Crystal; Symmetry; System; Functional; Remark; Mean atomic volume [Å³/atom]; lab value
RhPtZnIn; Pmmm; -; DFT-r2SCAN; -; 15; -
ordered Mg0.8Zn0.2O; R-3m; 6 GPa; PET-MAD-S 1.6 (machine-learned potential); -; 9; -
KY2NbO6; C2/m; -; MACE-MPA-0 (machine-learned potential); -; 15; -
HfTiNbSe6; R3; -; rVV10; -; 24; -
Cs2Rb2OAt2; I4/mmm; -; DFT-HSE06; -; 46; -
CaAg2Te2; P-3m1; -; DFT-r2SCAN; -; 28; -
In2GaNSb2; P3m1; -1.5% biaxial strain in the (11-20) plane; DFT-r2SCAN; -; 26; -
Hf2LiIn; P4/mmm; -; DFT (LDA); -; 18; -
Sc5Co4Cu; P4/mmm; -; DFT-r2SCAN; doubtful: the cells may be in different spin or electronic states, so their differences needn't come from the stated change; 15; -
Y2ZnSi; Amm2; -; DFT-PBEsol; -; 22; -
CaCd2Sb2; P-3m1; 6 GPa; DFT-PBEsol; -; 25; CaCd2Sb2 (P-3m1) at ambient pressure: volume = 28.44 Å³/atom (diffraction)
L12 TiPd3; -; -; PET-OMat-S (machine-learned potential); -; 15; volume = 13.94 Å³/atom (diffraction)